Formula; Symmetry; System; Functional; Remark; Result; experiment
GeC; Pm; -; PBE; -; near-Fermi-level density of states (DOS, window half-width ≈ 0.4 eV) 0.230 states/eV per atom; -
hafnium zirconium chloride (HfZrCl8); P2, no. 3; -; PBE+D3(BJ); doubtful; me* 5.99 mₑ; -
HfWZr2Si4; Pm; -1% uniaxial strain along [010]; PBEsol; -; volume 16.1 Å³ per atom; -
tantalum(III) nitride; P63mc, no. 186; -; PET-OMat-S (machine-learned potential); -; compression modulus 237 GPa; TaN (P-6m2): bulk modulus = 369 GPa (powder, synchrotron XRD in a diamond anvil cell to 41 GPa)
copper gallium indium oxide (Cu2GaInO4); P-3m1, no. 164; -; PBEsol; doubtful; directional harmonic mean hole mass ⟨1/mh*⟩⁻¹ 2.928 mₑ; -
strontium palladium oxide (Sr2PdO3); Immm, no. 71; under uniaxial strain of +2% in the [001] direction, other dimensions fixed; PET-OMat-S+D3(BJ) (machine-learned potential); without LO-TO splitting; highest Γ-point phonon frequency 622 1/cm; -
A15 vanadium-gallium; -; at 8 GPa; PBEsol; -; calculated band gap 0.00 eV; V3Ga (Pm-3n) at ambient pressure: band gap = 0 eV (a metal, no gap)
Na2Cu2SeTe; P4mm, no. 99; -; r2SCAN+rVV10; -; formation energy -0.64 eV atom⁻¹; -
strontium tin titanium oxide (SrSnTi2O6); P4/mmm, no. 123; -; PBEsol; doubtful; directional harmonic mean hole mass ⟨1/mh*⟩⁻¹ 0.805 mₑ; -
ZrSiC2; R3m; -; r2SCAN; -; volume 13.4 Å³ per atom; -
NiFePBr; -; ultrathin sheet, in-plane uniaxial ε = +1.6%, ⊥ shortest lattice translation, other dimensions kept constant; r2SCAN; -; calculated band gap 0.00 eV; -
GeSi2N4; Cc, no. 9; uniaxially strained by +0.5% along [010]; GFN1-xTB (tight binding); -; "strain energy 0.198 meV/atom; applied uniaxial stress (σ > 0 for tension) 1.168 GPa"; -
vanadium palladium silver antimonide (V2Pd2AgSb4); I4/mmm, no. 139; -; PBE; -; volume 21.6 Å³ per atom; -
MgZnO2; P3m1; -1.5% uniaxial strain along [0001]; rigid-ion Morse (force field); -; volume 11.8 Å³ per atom; -
MoTe4Br; -; ultrathin sheet, uniaxial ΔL/L0 = -1% along the in-plane direction orthogonal to a shortest lattice vector; r2SCAN; without LO-TO splitting; highest Γ-point phonon frequency 279 1/cm; -
FePt2Ni intermetallic; P4/mmm, no. 123; under uniaxial strain of +2% in the [001] direction, other dimensions fixed; PBE; -; net spin moment 1.18 μB/atom; -
hcp elemental ruthenium; P63/mmc, no. 194; +1.12% shear, axes [0001] and [1-100]; GFN1-xTB (tight binding); -; lowest zone-center optical phonon frequency (negative if imaginary) 157.7 1/cm; -
monoclinic lithium zirconium oxide; C2/c, no. 15; (001) in-plane biaxial strain of +3%; PBE; -; me* 0.81 mₑ; -
PtCuAl intermetallic; P3m1, no. 156; -; PBEsol; -; volume 13.9 Å³ per atom; -
Ge5Si; I-4m2, no. 119; -; GFN1-xTB (tight binding); -; volume 23.9 Å³ per atom; -
NaCuClBr; R3m, no. 160; -; PBE; -; "lattice constant a 4.051 Å; length of lattice vector c 19.09 Å"; -
Mo2S3Te; P3m1, no. 156; -; PBE+D3(BJ); -; formation energy -0.78 eV atom⁻¹; -
wurtzite CdS; P63mc; +2.4% biaxial strain in the (11-20) plane; HSE06@PBE; -; calculated band gap 1.90 eV; unstrained CdS (hexagonal, P63mc): band gap = 2.42 eV
SiGa; I-4m2, no. 119; -; MS2; -; "near-Fermi-level density of states (DOS, window half-width ≈ 0.2 eV) 0.409 states/eV per atom; average band velocity magnitude at EF 11.78 10⁵ m/s"; -
cubic perovskite lead metastannate; -; -; GW (G₀W₀@PBE); -; calculated band gap 2.21 eV; PbSnO3 (Fd-3m): band gap = 2.8 eV (powder, UV-vis diffuse reflectance)
germanium disulphide; P42/nmc, no. 137; -; PBE+D3(BJ); -; "lattice constant a 3.490 Å; length of lattice vector c 10.83 Å; D_calc 3.444 g/cc; average nearest-neighbour interatomic distance 2.254 Å"; "a = 3.469, c = 10.975 Å (powder, Rietveld refinement); GeS2 (phase not stated): density = 2.94 g/cm³ (287 K)"
B11 TiCu; -; under uniaxial strain of +1.6% in the [100] direction, other dimensions fixed; PBE; -; "average nearest-neighbour interatomic distance 2.624 Å; distance from titanium to the closest atom in its first coordination shell 2.659 Å; first-shell Ti bond distance (max.) 3.177 Å"; -
cobalt nickel silicide (CoNiSi2); Pmm2, no. 25; -; PET-OMat-S (machine-learned potential); -; volume 11.4 Å³ per atom; -
In2Ga2N3F3; R3, no. 146; -; r2SCAN; doubtful: it includes the strain energy of another functional's geometry; formation energy -1.19 eV atom⁻¹; -
lead zirconium oxide; Amm2, no. 38; uniaxially strained by -1.5% along [010]; HSE06@PBE; -; calculated band gap 3.66 eV; -
VSi; Cmmm; -; r2SCAN; -; volume 12.7 Å³ per atom; -
In3AlGa2P3As3; P31m; +0.5% biaxial strain in the (0001) plane; PET-OMAD-S (machine-learned potential); -; volume 24.3 Å³ per atom; -